{"compound": "Sc4Ti3O12", "space_group": "P-1", "method": "r2SCAN meta-GGA", "formation energy per atom [eV per atom]": -3.60}
{"compound": "Ba2Ni2Ag", "space_group": "P-3m1", "method": "r2SCAN meta-GGA", "formation energy per atom [eV per atom]": 0.01}
{"compound": "NaTaS2", "space_group": "P-6m2", "method": "r2SCAN meta-GGA", "formation energy per atom [eV per atom]": -1.36}
{"compound": "K2TaSbO6", "space_group": "P23", "method": "r2SCAN meta-GGA", "formation energy per atom [eV per atom]": -2.32}
{"compound": "Ba3ScBiSb2", "space_group": "C2/m", "method": "r2SCAN meta-GGA", "formation energy per atom [eV per atom]": -1.18}
{"compound": "Ti3MnNi12H4", "space_group": "P4/mmm", "method": "r2SCAN meta-GGA", "formation energy per atom [eV per atom]": -0.27}
{"compound": "CdSnGeAsP", "space_group": "P1", "method": "HSE06 hybrid DFT", "formation energy per atom [eV per atom]": -0.04}
{"compound": "NiPtS2Br2", "space_group": "P-3m1", "method": "r2SCAN+rVV10", "formation energy per atom [eV per atom]": -0.56}
{"compound": "Rb2PdTe", "space_group": "Cmcm", "method": "HSE06 hybrid DFT", "formation energy per atom [eV per atom]": -0.83}
{"compound": "Tl2O", "space_group": "Fd-3m", "method": "r2SCAN meta-GGA", "formation energy per atom [eV per atom]": -0.65, "measured": "Tl2O (R-3m): formation enthalpy -178.7 kJ/mol (298 K)"}
{"compound": "La4NdRu4As2P2O6", "space_group": "I4/mmm", "method": "DFT (PBEsol)", "formation energy per atom [eV per atom]": -2.18}
{"compound": "LuCuO3", "space_group": "Pbcm", "method": "r2SCAN+U+rVV10", "formation energy per atom [eV per atom]": -2.28}
{"compound": "pyrite-type PtAs2", "method": "r2SCAN meta-GGA", "formation energy per atom [eV per atom]": -0.59, "measured": "formation enthalpy -175.7 kJ/mol, or -0.6071 eV/atom (powder, 298 K, torsion effusion decomposition pressures)"}
{"compound": "K8TaMo7O24", "space_group": "P4/mmm", "method": "r2SCAN meta-GGA", "formation energy per atom [eV per atom]": -2.31}
{"compound": "GeSiBr", "space_group": "P-3m1", "method": "rev-vdW-DF2", "formation energy per atom [eV per atom]": -0.28}
{"compound": "Zn2In2RhVO9", "space_group": "Cm", "method": "HSE06 hybrid DFT", "formation energy per atom [eV per atom]": -1.66}
{"compound": "Ga2BiSb2", "space_group": "P3m1", "method": "r2SCAN meta-GGA", "formation energy per atom [eV per atom]": -0.17}
{"compound": "LiSnS", "space_group": "C2/m", "method": "r2SCAN meta-GGA", "formation energy per atom [eV per atom]": -0.83}
{"compound": "Al3BS6", "space_group": "P21", "method": "r2SCAN meta-GGA", "formation energy per atom [eV per atom]": -1.03}
{"compound": "TiSeS", "space_group": "F-43m", "method": "r2SCAN+rVV10", "formation energy per atom [eV per atom]": -1.39}
{"compound": "Pt2ZnGa2", "space_group": "P-3m1", "method": "r2SCAN meta-GGA", "formation energy per atom [eV per atom]": -0.63}
{"compound": "Al2CTe", "space_group": "Pna2_1", "method": "r2SCANh", "formation energy per atom [eV per atom]": -0.32}
{"compound": "Ca2Zn17", "space_group": "R-3m", "method": "r2SCAN meta-GGA", "formation energy per atom [eV per atom]": -0.21}
{"compound": "Fe3Rh2TeSe12", "space_group": "P2_1/m", "system": "no spin", "method": "r2SCAN meta-GGA", "formation energy per atom [eV per atom]": -0.32}